formula & symmetry & case & experiment & functional & remark & result \\
\hline
delta2-MoN & - & - & - & r²SCAN & doubtful & mean magnitude of the group velocity on the Fermi surface 3.433 10⁵ m/s \\
Mn$_{5}$FeSn$_{2}$ & #38 & uniaxial [010] strain of -1% & - & PBEsol & - & total magnetic moment per atom 1.21 Bohr magnetons per atom \\
In3AlN4 & Pm & +2% uniaxial strain along [100], other dimensions held & - & LDA & doubtful: the gap is so narrow that the bands may be inverted & directionally averaged hole effective mass (harmonic mean) 0.126 m₀ \\
NiCuAl6 & P-6m2 & at 12 GPa & - & LDA & - & density of states N(E) averaged over approximately E$_{F}$ ± 0.2 eV 0.453 states/eV per atom \\
TiB & Pnma & -2% biaxial strain in the (001) plane & unstrained TiB (Pnma): volume 10.67 Å³/atom (diffraction) & PBEsol & - & V/N 10.1 Å³/atom \\
Ba$_{2}$TeO$_{5}$ & #15 & - & - & PBE & doubtful: it includes the strain energy of another functional's geometry & formation energy -1.89 eV/atom \\
ScGaN$_{2}$ & #156 & - & - & GW (G₀W₀@PBE) & - & calculated lowest direct bandgap 3.002 eV \\
Hf$_{2}$Ti$_{2}$C$_{3}$N & #166 & uniaxial ε_[0001] = +3%, ε$_{⊥}$ = 0 & - & PBE & - & average nearest-neighbor distance ⟨d$_{NN}$⟩ 2.242 Å; shortest center-to-vertex distance in the Hf coordination polyhedron 2.241 Å; maximum first-shell bond length around hafnium 2.331 Å \\
TaTi3Si4 & Pm & - & - & vdW-DF-cx & - & V/N 14.8 Å³/atom \\
Sc$_{2}$NbSbO$_{8}$ & #8 & - & - & r²SCAN & - & theoretical density 4.371 g cm⁻³; average nearest-neighbor distance ⟨d$_{NN}$⟩ 1.941 Å; a-axis lattice constant 12.93 Å; lattice constant b 3.912 Å; unit-cell edge length c 6.800 Å; conventional-cell β 107.2 degrees \\
ScInAl$_{2}$As$_{4}$ & #139 & - & - & PBE & - & density of states N(E) averaged over approximately E$_{F}$ ± 0.2 eV 0.393 states/eV per atom \\
SrZn$_{2}$Ge$_{2}$ & #139 & uniaxial [100] strain of -2% & - & PBEsol & - & V/N 19.6 Å³/atom \\